DFT results

Al₄Ga [R3̄m] was studied in revTPSS, where its magnetic moment equals 0.00 μB per atom.

Within Boltzmann equation in r2SCAN, GaKSi₇Te₁₂ [P1] (temperature: 300) is found to have a κl,avg at room temperature (r²SCAN) of 0.34 W m⁻¹ K⁻¹, a κ_lat along the lowest-conductivity axis (T = 300 K, BTE, r²SCAN) of 0.31 W m⁻¹ K⁻¹, a ratio of largest to smallest principal lattice thermal conductivity at room temperature from the phonon Boltzmann equation at the r²SCAN level of 1.27, a r2SCAN Boltzmann-equation mean phonon linewidth relative to frequency at room temperature of 3.52 % and a ratio of coherence conductivity κc to total lattice thermal conductivity κL at room temperature (BTE with the r2SCAN functional) of 24.21 %.

Within G₀W₀@r2SCAN (with r2SCAN's spin-orbit coupling added), LiBiS2 [R-3m] is found to have a computed direct bandgap Eg,dir (G0W0 with SOC) of 1.47 eV and a computed G₀W₀+SOC gap difference Eg(direct) − Eg(fundamental) of 0.00 eV.

Within DFT (r2SCAN), the C₄NNb₅ (310) surface [I4/m] is found to have an E_vac − EF of 3.49 eV.

Within DFT (r2SCAN), Ge₄Ir₄Nb₂TaV [Pmm2] is found to have an incompressibility of 207 GPa.

GeSb₂Te [R3̄m] was studied in DFT (r2SCAN), where its magnetic moment equals 0.00 μB per atom.

GaIn₂O₄ [Fd3̄m] was studied in DFT (r2SCAN), where its smallest principal plasma frequency ħω_p equals 3.59 eV, its second-largest principal plasma energy ħω_p as a fraction of the largest equals 1, its flat-surface absorptance averaged over the solar spectrum equals 59 %, its daylight transmittance at a film thickness of 10 nm equals 87 %, its −Re(ε)/Im(ε) at a wavelength of 633 nm equals 0.04 and its reflectance R at λ = 633 nm equals 18 %.

Cu2CdO4 [I41/a] was studied in DFT (r2SCAN), where its incompressibility equals 149 GPa.

K₃Na₃Ni₄O₈ [P1] was studied in DFT (r2SCAN), where its computed minimum direct energy gap equals 0.35 eV.

Ag₄CdGe₂MgTe₈ [P4̄] was studied in DFT (r2SCAN), where its modulus of rigidity equals 14 GPa and its modulus of elasticity equals 38 GPa.

KNbS₂ [P6₃/mmc] was studied in r2SCANh, where its computed minimum direct energy gap equals 1.74 eV, its ρ_calc equals 4.07 g/cm3 and its energy above the lowest-energy combination of other phases equals -5 meV per atom.

Ca4SnTe5 [C2/m] was studied in DFT (r2SCAN), where its ρ_calc equals 4.66 g/cm3, its energy above the lowest-energy combination of other phases equals 21 meV per atom and its atomization energy per atom equals 3.87 eV/atom.

In experiments on NaSbZn (P4/nmm), the thermal conductivity is 1.5 W/(m K) (polycrystal, 100% dense, 295 K, less the electrons' part, total less Wiedemann-Franz part). NaSbZn [Pbca] (temperature: 300) was studied in hybrid DFT (HSE06), where its lattice thermal conductivity along the c axis at room temperature (BTE, HSE06) equals 1.31 W m⁻¹ K⁻¹.

As measured, GaLiO2 (Pna21) has a volume of 10.75 Å³/atom (diffraction). α-GaLiO₂ was studied in r2SCANh, where its volume per atom equals 8.7 A^3/atom.

Experiment gives AsF6NS2 (C2/m) a density of 2.66 g/cm³ (monoclinic, single crystal, 293 K, X-ray density, X-ray diffraction). AsF₆NS₂ [C2/m] was studied in rev-vdW-DF2, where its ρ_calc equals 2.78 g/cm3 and its energy above the lowest-energy combination of other phases equals 65 meV per atom.

the Pt₄Sb₃Sc₄Te (221) surface [P4̄3m] was studied in DFT (r2SCAN), where its surface energy per unit area equals 1.09 J m⁻².